Computed values

Task: estimate the DFT-HSE06 result for trigonal PbCs2B6O12 (#147).
Answer: theoretical band gap E_g 4.84 eV

Task: estimate the DFT-PBE result for tetragonal ordered BaW0.5Mo1.5P2 (#132).
Answer: total magnetic moment per atom 0.00 μB per atom

Task: estimate the DFT-r2SCAN result for HfSn2O4 (P42/mbc).
Answer: cell volume per atom 17.2 Å3/atom

Q: What does DFT-HSE06 give for MgSc2S4 (Fd-3m)?
A: The theoretical smallest direct band-gap energy E_g,dir is 2.63 eV.
In the lab, it shows a band gap of 3.0 eV (powder, 300 K, optical).

Task: estimate the DFT-PBEsol result for AlAs (1.15 µm, 1e15 cm⁻³ doping).
Answer: energy of formation from the binary constituents 0.0 meV atom⁻¹

Task: estimate the PBEsol result for BN: monolayer hexagonal BN with 3 C added and 1 N removed, structure 1a25be.
Answer: energy change from the start -0.33 eV

Q: What does PBEsol give for Si: silicon with 2 Sn added and 3 Si removed, structure 1195c1?
A: The energy change from the start is -0.41 eV.

Q: What does evGW0 give for trigonal calcium magnesium nitride CaMg2N2 (#164)?
A: The theoretical band gap E_g is 3.92 eV.
Experiment gives it a band gap of 3.2 eV (trigonal P-3m1, powder, 300 K, diffuse reflectance).

Task: estimate the r²SCAN result for CuGaSe2, doped with 10^16.2 cm⁻³ Zn, grown at 525 °C with anion share 1 and copper share 1.
Answer: acceptor level E_A 0.0408 eV and log10(compensating charge concentration [cm^-3]) 18.09

Task: estimate the DFT-HSE06 result for trigonal copper scandium selenide CuScSe2 (#156).
Answer: theoretical smallest direct band-gap energy E_g,dir 2.26 eV

Task: estimate the DFT-r2SCAN result for rhombohedral magnesium aluminum phosphide Mg3AlP3 (#160).
Answer: cell volume per atom 21.6 Å3/atom

Q: What does vdW-DF-cx give for MgIn2O2Cl4 (C2/m)?
A: The density is 3.91 g/cm^3 and the decomposition energy ΔE_d (compound minus competing phases) is 4 meV atom⁻¹.

Q: What does DD-RSH-CAM with spin-orbit coupling give for rhombohedral sodium hafnium bromide Na2HfBr6 (#148)?
A: The theoretical bandgap difference (lowest direct − fundamental, DD-RSH-CAM) is 0.08 eV.

Task: estimate the RPBE result for the Rh/Ru(0001) slab with an applied strain of −1.5%.
Answer: d-band center ε_d -1.93 eV, lowest second-layer exchange energy 0.38 eV and energy of adsorbed OH above the scaling-relation value -0.04 eV

Task: estimate the DFT-PBE result for Ba2La2Bi3 (I213).
Answer: total magnetic moment per atom 0.12 μB per atom

Q: What does r²SCAN+rVV10 give for the (112) surface of Th2AuSi3 (Imm2)?
A: The γ_surf is 1.41 J/m2.

Task: estimate the DFT-r2SCAN result for orthorhombic lead mercury fluoride PbHg2F6 (#71).
Answer: total magnetic moment per atom 0.00 μB per atom

Task: estimate the DFT-r2SCAN result for delafossite YCuO2 (R-3m).
Answer: density 5.00 g/cm^3, decomposition energy ΔE_d (compound minus competing phases) 19 meV atom⁻¹ and cohesive energy (E_coh) 6.02 eV/atom

Q: What does r²SCAN+rVV10 give for triclinic NbS2I2 (#2)?
A: The total magnetic moment per atom is 0.00 μB per atom.

Task: estimate the RPBE result for the (001) surface of YMn2Si2 (I4/mmm).
Answer: ΔE_ads of undissociated N2 at the RPBE level -0.28 eV

Q: What does DFT-PBE give for the (100) tetragonal barium palladium silicide BaPdSi3 surface (#107)?
A: The work function is 3.48 eV.

Task: estimate the DFT-r2SCAN result for the (010) surface of MoP2 (Cmc21).
Answer: work function 4.88 eV

Q: What does DFT-r2SCAN give for LiRuSn2 (Fm-3m)?
A: The theoretical band gap E_g is 0.00 eV.

Task: estimate the r²SCAN+rVV10 result for hexagonal beryllium telluride BeTe (#186).
Answer: formation enthalpy -0.46 eV/atom

Q: What does r²SCAN+rVV10 give for monoclinic niobium vanadium oxide NbVO5 (#14)?
A: The total magnetic moment per atom is 0.00 μB per atom.

Q: What does DFT-r2SCAN give for ScAlCS (P63mc)?
A: The formation enthalpy is -1.09 eV/atom.

Task: estimate the DFT-r2SCAN result for tetragonal strontium nickel germanide SrNi2Ge2 (#139).
Answer: formation enthalpy -0.52 eV/atom

Q: What does HSE (25% exact exchange in Si, 33% in Ge) give for 10^20.3 cm⁻³ Ga-doped germanium grown at a temperature of 750 °C?
A: The acceptor level E_A is 0.00983 eV.

Task: estimate the PBEsol result for C: diamond with 3 C removed, in charge state −1, structure 33055c.
Answer: energy change from the start -1.66 eV

Task: estimate the the study of a defect (r²SCAN+rVV10, against HSE06's band edges) result for the H interstitial in hexagonal potassium zinc antimonide KZnSb (#194).
Answer: formation energy of the defect with the Fermi level at mid-gap, under growth conditions that favour it 1.00 eV

Q: What does effective-mass theory with HSE06 parameters and dopant level give for strained Si (ε = +0.52%) doped to N_Ga = 3 × 10¹³ cm⁻³?
A: The impurity ionization energy is 43.1 meV.

Task: estimate the DFT-r2SCAN result for orthorhombic scandium iridium boride ScIr2B2 (#70).
Answer: formation enthalpy -0.72 eV/atom